First-principles data

PBEsol gives Sc2BC2 (space group I4/mmm) a length of lattice vector a of 3.301 Å, a unit-cell edge length c of 10.61 Å, a mass density of 3.582 g/cc, an average nearest-neighbor distance of 1.776 Å, a minimum first-shell distance around C of 1.483 Å and a longest C–X distance (X = first-shell neighbor) of 1.483 Å. Experiment gives Sc2BC2 (I4/mmm) a = 3.326, c = 10.674 Å (diffraction).

r²SCAN predicts that SrRuO3 (space group I4/mcm) has a length of lattice vector a of 5.523 Å, a unit-cell edge length c of 7.992 Å, a mass density of 6.449 g/cc, an average nearest-neighbor distance of 2.102 Å, a minimum first-shell distance around Sr of 2.564 Å and a longest Sr–X distance (X = first-shell neighbor) of 3.045 Å. In experiments on SrRuO3 (orthorhombic, Pnma), the density is 6.484 g/cm³.

r²SCAN predicts that Cu2Rh5 (space group Immm) (+2.4% [001] uniaxial strain) has a length of lattice vector a of 2.682 Å, a lattice parameter b of 3.672 Å, a unit-cell edge length c of 18.91 Å, a mass density of 11.44 g/cc, an average nearest-neighbor distance of 2.642 Å and a minimum first-shell distance around Rh of 2.640 Å.

PBEsol predicts that Ag3GeF7 (space group R3m) has a length of lattice vector a of 7.081 Å, a unit-cell edge length c of 9.824 Å, a mass density of 6.180 g/cc, an average nearest-neighbor distance of 2.053 Å, a minimum first-shell distance around Ag of 2.436 Å and a longest Ag–X distance (X = first-shell neighbor) of 2.555 Å.